Cs2MgPbSeS3 (Cm) was studied in SevenNet-l3i5 (machine-learned potential), where its mean atomic volume equals 33.6 A^3/atom.
As2Te5 (Fdd2) was studied in PET-MAD-S 1.6 (machine-learned potential), where its mean atomic volume equals 42.7 A^3/atom.
AlMnGe (I4mm) was studied in HSE06, where its mean atomic volume equals 12.6 A^3/atom. Measurements on AlMnGe (P4/nmm) find a volume of 15.15 Å³/atom (diffraction).
Within r2SCAN+rVV10, Ru5NiPt2 (I4/mmm) is found to have a mean atomic volume of 13.5 A^3/atom.
Within r2SCAN, Al2OsTi (F-43m) is found to have a mean atomic volume of 14.3 A^3/atom.
Within PBEsol, WAl6O12 (R-3) (at 2 GPa) is found to have a mean atomic volume of 9.0 A^3/atom.
Within r2SCAN+D3(BJ), PtHf2Se3Te3 (Cm) (-2% axial strain in the [010] direction) is found to have a mean atomic volume of 26.6 A^3/atom.
Within PBEsol, AgScTe2 (P-421m) is found to have a mean atomic volume of 25.4 A^3/atom.
CuAgBa2Te2F2 (P-4m2) (at 4 GPa) was studied in r2SCAN, where its mean atomic volume equals 22.4 A^3/atom.
Within SCAN, Pt3Nb (Pm-3m) is found to have a mean atomic volume of 15.2 A^3/atom. When Pt3Nb (P21/m) is measured, the volume is 15.35 Å³/atom (diffraction).
Within rSCAN, SnNiTe2 (R-3m) is found to have a mean atomic volume of 24.0 A^3/atom.
Within OFR2, V2ZrC2 (R-3m) is found to have a mean atomic volume of 11.7 A^3/atom.
AgSrO2 (C2/m) was studied in BEEF-vdW, where its mean atomic volume equals 16.3 A^3/atom.
Within HSE06, In4SbAs5 (Imm2) is found to have a mean atomic volume of 29.8 A^3/atom.
Within AM05, InAu2AgSb2 (P-4m2) is found to have a mean atomic volume of 23.2 A^3/atom.
Cr3N2 (R-3m) was studied in PBEsol, where its mean atomic volume equals 8.6 A^3/atom.